{"formula": "Lu1 Ni2 Sb2 Sc1", "sg": "R3m", "xc": "SevenNet-l3i5+D3(BJ) (machine-learned potential)", "formation energy per atom [eV atom⁻¹]": -0.95}
{"formula": "Al3 B1 Ga2 In3 N12 Sc3", "sg": "P3", "xc": "LDA", "formation energy per atom [eV atom⁻¹]": -1.08}
{"formula": "GeSnO4", "sg": "C2", "xc": "r2SCAN", "remark": "doubtful: it includes the strain energy of another functional's geometry", "formation energy per atom [eV atom⁻¹]": -1.58}
{"formula": "Al1 In1 N5 Sc3", "sg": "Cm", "xc": "SevenNet-0 (machine-learned potential)", "formation energy per atom [eV atom⁻¹]": -1.33}
{"formula": "Si6 V1 W2", "sg": "Fmmm", "xc": "PBE", "formation energy per atom [eV atom⁻¹]": -0.37}
{"formula": "Ca2 N1", "sg": "R-3m", "xc": "PBE+D3(BJ)", "remark": "doubtful: it includes the strain energy of another functional's geometry", "formation energy per atom [eV atom⁻¹]": -0.81}
{"formula": "Ga3 P2 Sb1", "sg": "P3m1", "xc": "PET-OMAD-S (machine-learned potential)", "formation energy per atom [eV atom⁻¹]": -0.25}
{"formula": "Pt1 Se4 Sn1", "sg": "P2/m", "case": "two-dimensional structure, 1 layer", "xc": "PET-MAD-S 1.6 (machine-learned potential)", "remark": "doubtful: it includes the strain energy of another functional's geometry", "formation energy per atom [eV atom⁻¹]": -0.41}
{"formula": "Hf1 Si4 Ta1", "sg": "P21/m", "xc": "LDA", "remark": "doubtful: it includes the strain energy of another functional's geometry", "formation energy per atom [eV atom⁻¹]": -0.51}
{"formula": "Ga1 In1 N2", "sg": "I-42d", "xc": "LDA", "remark": "doubtful: it includes the strain energy of another functional's geometry", "formation energy per atom [eV atom⁻¹]": -0.47}
{"formula": "As2 I2 Mo1 W1", "case": "two-dimensional structure", "xc": "revPBE", "remark": "doubtful: it includes the strain energy of another functional's geometry", "formation energy per atom [eV atom⁻¹]": 0.21}
{"formula": "Ge3 Ni1 Pd1 Pt4", "sg": "Pm", "xc": "PBE", "formation energy per atom [eV atom⁻¹]": -0.37}
{"formula": "SnSi5", "sg": "P3m1", "xc": "PBEsol", "formation energy per atom [eV atom⁻¹]": 0.10}
{"formula": "Ba2 Cl1 Na1 O6", "sg": "Fm-3m", "xc": "PBEsol", "formation energy per atom [eV atom⁻¹]": -1.38}
{"formula": "Co2 Fe1 Mn1", "sg": "Imm2", "xc": "PBE", "remark": "doubtful: it includes the strain energy of another functional's geometry", "formation energy per atom [eV atom⁻¹]": 0.01}
{"formula": "Cd6 Mg2 S3 Se5", "sg": "Cm", "xc": "PBEsol", "remark": "doubtful: it includes the strain energy of another functional's geometry", "formation energy per atom [eV atom⁻¹]": -0.75}
{"formula": "Mg1 Sc3", "sg": "Imm2", "xc": "PBEsol", "formation energy per atom [eV atom⁻¹]": 0.02}
{"formula": "S2 Sn1 Te2 W1", "sg": "Imm2", "xc": "PBEsol", "formation energy per atom [eV atom⁻¹]": -0.27}
{"formula": "Co2 Fe2 Ni2 Pd1 Pt1", "sg": "R3m", "xc": "PBE", "formation energy per atom [eV atom⁻¹]": 0.05}
{"formula": "Ga2 N1 P1", "sg": "P3m1", "xc": "r2SCAN", "remark": "doubtful: it includes the strain energy of another functional's geometry", "formation energy per atom [eV atom⁻¹]": -0.26}
{"formula": "Ga1 N3 Sr3", "sg": "P63/m", "xc": "PW91", "formation energy per atom [eV atom⁻¹]": -0.92}
{"formula": "CsRbIn2Br3F3", "sg": "R3m", "xc": "PET-MAD-S 1.6 (machine-learned potential)", "formation energy per atom [eV atom⁻¹]": -2.09}
{"formula": "MoPt2-type VPt2", "sg": "Immm", "experiment": "formation enthalpy -111.6 kJ/mol (direct synthesis calorimetry at 1473 K)", "xc": "PET-OMat-S (machine-learned potential)", "formation energy per atom [eV atom⁻¹]": -0.56}
{"formula": "Ge1 Si3", "sg": "P21/m", "xc": "TPSS", "remark": "doubtful: it includes the strain energy of another functional's geometry", "formation energy per atom [eV atom⁻¹]": 0.03}